{"compound": "Cs2YAgF6 (cesium yttrium silver fluoride)", "space_group": "No. 225", "method": "DFT-r2SCAN", "theoretical band gap [eV]": 3.89}
{"compound": "Ni3Bi4", "space_group": "C2/m", "system": "(001) surface, 5.4 Å film", "method": "DFT-PBEsol", "theoretical band gap [eV]": 0.00}
{"compound": "SnGeO4", "space_group": "No. 14", "method": "HSE06@PBE", "theoretical band gap [eV]": 2.51}
{"compound": "alpha-silver(II) fluoride", "system": "free-standing 2D crystal, 2-layer stack", "method": "r2SCAN+D3(BJ)", "theoretical band gap [eV]": 0.00, "experimental value": "bulk AgF2 (alpha-AgF2, Pbca): band gap 2.2 eV (ceramic, spectroscopic ellipsometry)"}
{"compound": "Sc3InAlGaN6", "space_group": "No. 8", "method": "PBE0", "theoretical band gap [eV]": 3.16}
{"compound": "tantalum disilicide (TaSi2)", "space_group": "No. 139", "system": "(100) surface plane, 9.8-Å-thick slab", "method": "DFT-PBEsol", "theoretical band gap [eV]": 0.00, "experimental value": "bulk TaSi2 (P6222): band gap 0 eV (a metal, no gap)"}
{"compound": "Cd2TeS", "space_group": "P-4m2", "method": "HSE06@PBE", "theoretical band gap [eV]": 1.15}
{"compound": "AgGaSbCl", "space_group": "No. 160", "system": "(11-20) surface plane, 6.5-Å-thick slab", "method": "HSE06+D3(BJ)", "theoretical band gap [eV]": 1.80}
{"compound": "Al5PAs3Sb", "space_group": "No. 160", "method": "DFT (LDA)", "theoretical band gap [eV]": 0.45}
{"compound": "zincblende mercury telluride", "system": "(110) surface plane, 6.9-Å-thick slab", "method": "DFT-PBEsol", "theoretical band gap [eV]": 0.79, "experimental value": "bulk HgTe (F-43m): band gap 0.0 eV (300 K)"}
{"compound": "InAlSb2 (indium aluminum antimonide)", "space_group": "No. 156", "system": "(11-20) surface plane, 4.5-Å-thick slab", "method": "HSE06@PBE", "theoretical band gap [eV]": 1.99}
{"compound": "magnesium oxide (MgO)", "method": "DFT-PBE", "theoretical band gap [eV]": 4.47, "experimental value": "band gap 7.8 eV (direct)"}
{"compound": "tetragonal silicon disulfide", "system": "(110) surface plane, 12.0-Å-thick slab", "method": "DFT-PBE", "theoretical band gap [eV]": 2.45}
{"compound": "WSTe", "space_group": "No. 186", "method": "DFT (LDA)", "theoretical band gap [eV]": 0.47}
{"compound": "yttrium orthoaluminate (YAlO3)", "space_group": "No. 167", "method": "DFT-HSE06", "theoretical band gap [eV]": 6.76}
{"compound": "monoclinic GaAlO3", "space_group": "No. 12", "method": "DFT-PBEsol", "theoretical band gap [eV]": 3.14, "experimental value": "GaAlO3 (alloy, R-3c): band gap 6.45 eV (film, XPS energy-loss onset)"}
{"compound": "In2ICl", "system": "sheet", "method": "rSCAN", "theoretical band gap [eV]": 2.23}
{"compound": "cubic perovskite BiAlO3", "method": "DFT-PBEsol", "theoretical band gap [eV]": 1.53}
{"compound": "HgSnCO", "space_group": "No. 160", "system": "(11-20) surface plane, 3.6-Å-thick slab", "method": "r2SCANh", "theoretical band gap [eV]": 1.54}
{"compound": "TiGeO4", "space_group": "No. 14", "system": "(001) surface plane, 9.8-Å-thick slab", "method": "DFT-HSE06", "theoretical band gap [eV]": 3.74}
{"compound": "boron nitride (BN)", "space_group": "No. 187", "system": "free-standing 2D crystal, 2-layer stack", "method": "HSE06@PBE", "theoretical band gap [eV]": 5.72, "experimental value": "BN (P-6m2): optical gap 5.83 eV (film, 1 layer, UV-vis absorption)"}
{"compound": "Zn2SSe", "space_group": "No. 26", "system": "(010) surface plane, 13.4-Å-thick slab", "method": "GLLB-SC", "theoretical band gap [eV]": 3.10}
{"compound": "Ca3NP", "space_group": "No. 62", "method": "HSE06+D3(BJ)", "theoretical band gap [eV]": 2.13}
{"compound": "HgMnO3", "space_group": "Pm-3m", "method": "optB88-vdW", "theoretical band gap [eV]": 0.00}